Sc<sub>2</sub>CuS<sub>3</sub>Se (P-6m2), -1.5% [11-20] uniaxial strain by PBE+D3(BJ) → cell volume per atom 20.8 Å3/atom
TaSiC<sub>2</sub> (P3m1) by PBEsol → cell volume per atom 12.2 Å3/atom
ReMo2NbS8 (Imm2, #44), +0.75% isotropic strain within the (010) plane by PBE+D3(BJ) → cell volume per atom 17.7 Å3/atom
B<sub>2</sub>NP (Pmm2), under 0.5 GPa pressure by LDA → cell volume per atom 11.6 Å3/atom
OsTcO<sub>6</sub> (P4/mmm), under 4 GPa pressure by PBEsol → cell volume per atom 12.7 Å3/atom
Sn<sub>2</sub>GeSeTe<sub>2</sub> (P-3m1), -0.8% isotropic strain within the (0001) plane by BLYP → cell volume per atom 31.7 Å3/atom
ZnHgSeTe (P3m1) by PBE → cell volume per atom 30.0 Å3/atom
Tl<sub>3</sub>SbS<sub>3</sub> (R3m), +1.5% [11-20] uniaxial strain by r²SCAN → cell volume per atom 29.2 Å3/atom
SnO<sub>2</sub> (C2/c) by PBEsol → cell volume per atom 15.0 Å3/atom [experiment: SnO2 (P42/mnm): volume 11.91 Å³/atom (diffraction)]
cubic PbTiO3 (Pm-3m), started as Pm-3m by PBE → cell volume per atom 12.5 Å3/atom [experiment: PbTiO3 (P4mm): volume 12.63 Å³/atom (diffraction)]
Y<sub>2</sub>ScInN<sub>4</sub> (R3m), -1.2% isotropic strain within the (11-20) plane by PET-MAD-S 1.6+D3(BJ) (machine-learned potential) → cell volume per atom 12.9 Å3/atom
Cu<sub>2</sub>CdSiO<sub>4</sub> (P-3m1) by SevenNet-0 (machine-learned potential) → cell volume per atom 12.1 Å3/atom
CsNaMgSe<sub>2</sub> (P-4m2) by r²SCAN → cell volume per atom 32.5 Å3/atom
Co3SeSn2Te (R3m) by PET-OMat-S (machine-learned potential) → cell volume per atom 17.9 Å3/atom
Ta<sub>2</sub>NbN<sub>3</sub> (Pmm2), +1% [010] uniaxial strain by PET-OMat-S (machine-learned potential) → cell volume per atom 11.7 Å3/atom
Ga<sub>2</sub>PSb (P-4m2), +3% isotropic strain within the (001) plane by PBE+D3(BJ) → cell volume per atom 25.2 Å3/atom